Ca2ZnN2 in I4/mmm; PET-OMAD-S (machine-learned potential); formation enthalpy -0.82 eV/atom; vs observed: formation enthalpy -378.9 kJ/mol (powder, high-temperature oxide melt drop solution calorimetry)
Zr2Sn2Te3Se5, sheet; PW91 (remark: doubtful: it includes the strain energy of another functional's geometry); formation enthalpy -0.69 eV/atom
ErFeGe in Pmc21; PBE; formation enthalpy -0.51 eV/atom
SiGe7 in Amm2; rev-vdW-DF2 (remark: doubtful: it includes the strain energy of another functional's geometry); formation enthalpy 0.11 eV/atom
Ga2GeSiO7 in Cm; SevenNet-0 (machine-learned potential); formation enthalpy -2.04 eV/atom
CdAu2Eu2 in P4/mbm; PBE+U; formation enthalpy -0.68 eV/atom
Nb3TaN4 in C2, C2 chemical order, 38% hetero-pairs; PBEsol; formation enthalpy -1.38 eV/atom
FeLi2F5 in C2/c; PBE+U; formation enthalpy -2.94 eV/atom
B4N3P in P-6m2; r2SCAN+D3(BJ); formation enthalpy -0.30 eV/atom
WTiSi in P3m1; PBEsol; formation enthalpy 0.01 eV/atom
cubic HfPbO3 in Pm-3m; r2SCAN (remark: doubtful); formation enthalpy -2.72 eV/atom
TiCuKN2 in P-4m2; RPBE (remark: doubtful: it includes the strain energy of another functional's geometry); formation enthalpy -0.42 eV/atom